Computed values

Calculations on InO₆RbZr₂ (space group No. 121) (at 6 GPa) with MACE-MPA-0+D3(BJ) (machine-learned potential) yield an average volume per atom of 13.2 Å^3/atom.

Calculations on 4H-Ge (space group P63/mmc) (+2% biaxial strain in the (0001) plane) with PW91 yield an average volume per atom of 24.9 Å^3/atom. As measured, unstrained Ge (Fd-3m) has a volume of 22.64 Å³/atom (298 K, diffraction).

With PBEsol, we obtain for Cd₂Mg₆S₅Se₃ (space group No. 156) an average volume per atom of 24.4 Å^3/atom.

With GFN1-xTB (tight binding), we obtain for GeSi₅ (space group No. 156) (at 3 GPa) an average volume per atom of 21.6 Å^3/atom.

With LDA, we obtain for rutile CrO₂ (remark: not the ground state) an average volume per atom of 9.0 Å^3/atom. In the lab, CrO2 (P42/mnm) shows a volume of 9.50 Å³/atom (diffraction).

With PET-OMat-S+D3(BJ) (machine-learned potential), we obtain for B₃GaN₃P (space group No. 25) an average volume per atom of 11.9 Å^3/atom.

Calculations on GaN₂Sc (space group No. 166) with PBEsol yield an average volume per atom of 10.3 Å^3/atom.

Calculations on AlCoIrTa (space group No. 99) with r2SCAN yield an average volume per atom of 13.7 Å^3/atom.

Calculations on Ga₃InP₄ (space group No. 160) (+1.5% biaxial strain in the (0001) plane) with PET-OMAD-S (machine-learned potential) yield an average volume per atom of 21.9 Å^3/atom.

Calculations on Cu₃Mn₂ (space group No. 139) with PBEsol yield an average volume per atom of 12.3 Å^3/atom.

Calculations on HfPt₄Zr (space group No. 216) with PBEsol yield an average volume per atom of 17.0 Å^3/atom.

With PBE, we obtain for CuPt-ordered AlAs₂Ga an average volume per atom of 23.7 Å^3/atom.

Calculations on AlGa₂InP₄ (space group No. 160) with PBE yield an average volume per atom of 22.2 Å^3/atom.

Calculations on CCrTaW (space group No. 164) (P-3m1 order with 17% unlike pairs) with PBE yield an average volume per atom of 13.1 Å^3/atom.

Calculations on CoFeNiPt (space group No. 47) with SevenNet-l3i5 (machine-learned potential) yield an average volume per atom of 12.3 Å^3/atom.

With CHGNet 0.3.0 (machine-learned potential), we obtain for GeHfO₆V (space group No. 156) (at 10 GPa) an average volume per atom of 9.5 Å^3/atom.